In experiments on unstrained SiO2 (P42/mnm), the optical gap is 8.75 eV (single crystal, 290 K, optical absorption threshold). Calculations on coesite (silicon dioxide) (under uniaxial strain of -0.8% in the [001] direction) with GGA-PBEsol (remark: doubtful: a label or description may not fit the structure that was computed) yield a calculated minimum vertical band gap of 5.776 eV.
With HSE, we obtain for O49Zr27 (#156) (+0.8% isotropic strain within the (11-20) plane) a calculated minimum vertical band gap of 0.756 eV.
Calculations on GeN8Si2Sn3 (#8) (pressure: 10 GPa) with GW (G0W0 from PBEsol) yield a calculated minimum vertical band gap of 2.488 eV.
With sX-LDA, we obtain for AlCa2LiSe4 (#82) a calculated minimum vertical band gap of 3.606 eV and a hole effective mass (harmonic mean over directions) of 1.717 m_e.
Experimentally, InKSe2 (C2/c) has an optical gap of 2.71 eV (at an unstated temperature, from a Tauc plot of absorption, on a film). With LDA, we obtain for InKSe2 (#122) (remark: doubtful: it relaxed to a cell whose proportions differ from the given one's by over 8%) a calculated minimum vertical band gap of 1.222 eV.
Calculations on Ge5Mg2O8Zn (#99) (pressure: 1.5 GPa) with B3LYP yield a calculated minimum vertical band gap of 2.439 eV and a median optical transition energy of 7.457 eV.
With QSGW, we obtain for PF3 (Ama2) (+1.5% biaxial strain in the (100) plane) a calculated minimum vertical band gap of 11.63 eV.
Calculations on Sc4S4TeSe (C2/m) with r2SCAN+D3(BJ) yield a calculated minimum vertical band gap of 1.566 eV.
With HSE, we obtain for Na2YLaTe4 (P2/m) a calculated minimum vertical band gap of 1.975 eV and a hole effective mass (harmonic mean over directions) of 0.393 m_e.
With r²SCAN, we obtain for LaZnPS (R-3m) a calculated minimum vertical band gap of 0.534 eV.
In the lab, unstrained LaSF (P4/nmm) shows a band gap of 2.71 eV (powder, diffuse reflectance). Calculations on lanthanum fluoride sulfide (LaSF) (#129) (+1% isotropic strain within the (001) plane) with GW (G0W0 from PBE) yield a calculated minimum vertical band gap of 2.780 eV.
With GGA-PBEsol, we obtain for Cd2CsH3O10S2 (#12) (at the lattice parameters of CsH3Cu2S2O10) a calculated minimum vertical band gap of 3.451 eV.
With r2SCANh, we obtain for ordered Ta1.5Nb0.5O3 (#2) (under uniaxial strain of +2.4% in the [100] direction) a calculated minimum vertical band gap of 1.101 eV.
Calculations on Li2O2Sr (#141) with GW (G0W0 from PBEsol) yield a calculated minimum vertical band gap of 4.823 eV.
Calculations on CaOF (C2/m) with PBEsol+D3(BJ)-ATM yield a calculated minimum vertical band gap of 4.076 eV.
Calculations on AlInNa2S4 (#82) with DD-PBE0 yield a calculated minimum vertical band gap of 4.317 eV.
Calculations on Bi4CaO8Sr (#8) with RS-DDH yield a calculated minimum vertical band gap of 4.259 eV.
Calculations on alpha-magnesium hydride with r2SCAN+D3(BJ) yield a calculated minimum vertical band gap of 5.291 eV.
Calculations on KCO2H (#63) (-2% isotropic strain within the (100) plane) with r²SCAN yield a calculated minimum vertical band gap of 4.835 eV.
Calculations on TlLi2BiCl6 (R-3) (at 0.5 GPa) with GGA-PBEsol yield a calculated minimum vertical band gap of 3.107 eV.
With HSE, we obtain for K2CdSiSe4 (I-42m) a calculated minimum vertical band gap of 2.413 eV and a hole effective mass (harmonic mean over directions) of 1.240 m_e.
With r2SCAN+rVV10, we obtain for PbS2Sn (#38) (-1% isotropic strain within the (001) plane) a calculated minimum vertical band gap of 1.112 eV.
With GW (G0W0 from HSE06), we obtain for C20H10N2 (P-1) (at 6 GPa) a calculated minimum vertical band gap of 1.883 eV.
Calculations on HfS3Se3Zr2 (#8) (+1.6% (001) biaxial strain, out-of-plane dimension fixed) with HSE03 yield a calculated minimum vertical band gap of 1.492 eV.
Calculations on Rb2CdGeSe4 (I-4) (+4.5% shear strain between [100] and [001]) with r2SCAN0 yield a calculated minimum vertical band gap of 3.369 eV.
In the lab, unstrained TiO2 (anatase, I41/amd) shows a smallest direct gap of 3.5 eV. Calculations on anatase titania (#141) (-3% (001) biaxial strain, out-of-plane dimension fixed) with PBE0 yield a calculated minimum vertical band gap of 5.050 eV.
Calculations on monoclinic aluminium niobate (under uniaxial strain of -0.75% in the [010] direction) with evGW0@PBEsol yield a calculated minimum vertical band gap of 6.508 eV.
Calculations on As2Ba3In2P2 (#8) (-0.75% isotropic strain within the (001) plane) with GGA-PBEsol (remark: doubtful: the gap is so narrow that the bands may be crossed or inverted) yield a calculated minimum vertical band gap of 0.303 eV.
In the lab, In4Se3 (Pnnm) shows a band gap of 0.62 eV (optical measurement). Calculations on tetraindium triselenide (In4Se3) (#58) with HSE yield a calculated minimum vertical band gap of 0.745 eV.
Calculations on F6Fr2Ni (#225) (+1.5% (001) biaxial strain, out-of-plane dimension fixed) with BEEF-vdW yield a calculated minimum vertical band gap of 2.035 eV.
Calculations on Al4Ga4SSe7 (#156) (pressure: 3 GPa) with HSE06+D3 yield a calculated minimum vertical band gap of 2.122 eV.
Calculations on SnHg5S3TeSe2 (Cm) (on the lattice of SnPb5S3TeSe2) with HSE yield a calculated minimum vertical band gap of 0.735 eV.